First-principles data

Calculations on P6/mmm LaCu2(0001) on P21/c Bi2O3(010) with r2SCAN+rVV10 with HSE06 band edges (remark: this method failed a lab check: a barrier's change between two metals on one substrate) yield a barrier height ΦBn of 0.44 eV.
Calculations on trigonal CeIrI in #164 with r2SCAN+rVV10 yield a principal EFG component Vzz at the Ir site of 13.2 ×10²¹ V/m², an electric field gradient asymmetry η at the iridium nucleus of 0.00, a modulus of the iridium nuclear quadrupole coupling e²Qq/h of 261 MHz, a highest nuclear quadrupole resonance frequency of iridium of 131 MHz and a principal EFG component Vzz at the I site of 2.76 ×10²¹ V/m².
Calculations on the Mössbauer hyperfine parameters of 197Au in tetragonal LaMg2AuGa in #107 with r²SCAN yield an Au quadrupole splitting of -1.08 mm/s, a principal EFG component Vzz at the Au site of -10.1 ×10²¹ V/m² and an electric field gradient asymmetry η at the gold nucleus of 0.00.
With r²SCAN, we obtain for the 193Ir Mössbauer spectrum of TiRhIr2Al4 in R-3m an Ir quadrupole splitting of 0.28 mm/s, a principal EFG component Vzz at the Ir site of 1.75 ×10²¹ V/m² and an electric field gradient asymmetry η at the iridium nucleus of 0.52.
With r²SCAN, we obtain for hexagonal K5V3Cl12 in #189 a spin-wave stiffness coefficient of 11 meV Å² and an exchange stiffness of 0.07 pJ/m.
With r²SCAN, we obtain for BaPt4B4 in I4/m a principal EFG component Vzz at the B site of -0.97 ×10²¹ V/m².
With LAK, we obtain for strontiofluorite (strontium difluoride) an effective isotropic shear modulus μ of 35.6 GPa. In experiments on it, the shear modulus is 35 GPa (298 K, ultrasonic pulse superposition).
Calculations on FeZr2S4 in Cm with r²SCAN yield an rms displacement of S along the a axis at 298 K of 0.081 angstrom, an rms displacement of S along the b axis at 298 K of 0.081 angstrom and an rms vibrational amplitude of sulfur in the c direction at 298 K of 0.081 angstrom.
With r²SCAN, we obtain for triclinic Li2TiV2O6 in #2 a lowest spin-wave speed c_min of 2.6 km s⁻¹.
Calculations on Ir3Ga7 in Im-3m with r²SCAN yield a principal EFG component Vzz at the Ir site of -19.0 ×10²¹ V/m², an electric field gradient asymmetry η at the iridium nucleus of 0.00, a modulus of the iridium nuclear quadrupole coupling e²Qq/h of 374 MHz and a highest nuclear quadrupole resonance frequency of iridium of 187 MHz.
With r²SCAN, we obtain for monoclinic Sc5Ag in #8 a ρλ along the worst axis of 130 ×10⁻¹⁶ Ω m².
Calculations on trigonal Cu2InCrO4 in #164 with r2SCAN+U yield a Curie point of 47 K, a molecular-field ordering temperature of 106 K, a paramagnetic Curie temperature θp of 106 K and a spin-wave bandwidth of 27 meV.
Calculations on n-type carriers in monoclinic BaSc2Si3O10 in #11 with HSE06 + spin-orbit coupling (remark: The electrons are so heavy that they may hop rather than move in bands, which the calculation assumes) yield a thermopower S with 1e+18 carriers/cm³ at 600 K of -840 μV K⁻¹, a thermopower S with 1e+19 carriers/cm³ at 600 K of -641 μV K⁻¹, a thermopower S with 1e+20 carriers/cm³ at 600 K of -443 μV K⁻¹ and a thermopower S with 1e+21 carriers/cm³ at 600 K of -245 μV K⁻¹.
With r2SCAN+rVV10 with HSE06 band edges, we obtain for trigonal SiO2(01-11) grown on spinel ZnAl2S4(100) (remark: this method missed its lab check) an Ev(SiO2) - Ev(ZnAl2S4) of -2.26 eV and an Ec(SiO2) - Ec(ZnAl2S4) of 2.19 eV.
Calculations on monoclinic K5UO6 in #12 with r²SCAN yield a me*[100] of 25 mₑ.
With GW (G0W0@r2SCAN), we obtain for cubic AgZnF3 in #221 a calculated E_gap of 5.50 eV.
With r²SCAN, we obtain for tetragonal LiHgPS4 in #82 a modulus of the mercury nuclear quadrupole coupling e²Qq/h of 67.3 MHz and a highest nuclear quadrupole resonance frequency of mercury of 33.6 MHz.
Calculations on tetragonal MnPt2 in #141 with r2SCAN + spin-orbit coupling yield a mL(Mn) with spins along the c direction of 0.026 μB and a μ_orb of Mn (spins ∥ a) of 0.029 μB.
Calculations on rhombohedral Cs3AuTe2 in #167 with r2SCAN+rVV10 yield a principal EFG component Vzz at the Au site of -50.5 ×10²¹ V/m² and an electric field gradient asymmetry η at the gold nucleus of 0.00.
Calculations on tetragonal CsK2OsO4 in #119 with r²SCAN yield a modulus of the osmium nuclear quadrupole coupling e²Qq/h of 1345 MHz and a highest nuclear quadrupole resonance frequency of osmium of 690 MHz.
With HSE06, we obtain for a fluorine dopant on a selenium site (F_Se) in skippenite (Bi2TeSe2) (remark: further charges may be stable) a (+1/-1) defect level above the top of the valence band of 1.16 eV and a (+1/-1) defect level below the bottom of the conduction band of 0.03 eV.
Calculations on a niobium-on-arsenic antisite (Nb_As) in tetragonal NbO(AsO4) in #85 (in the growth that favours it most) with r2SCAN with HSE06 band edges yield a formation energy at the VBM for charge state 0 of 0.63 eV.
With r2SCAN+rVV10, we obtain for Ba3Sr2Bi3 in P63/mcm a formation energy from the elements of -1.12 eV atom⁻¹.
Calculations on tetragonal HfVAu4 in #123 with r2SCAN + spin-orbit coupling yield a V orbital moment for magnetization along the b axis of -0.015 μB and a mL(V) with spins along the c direction of 0.032 μB.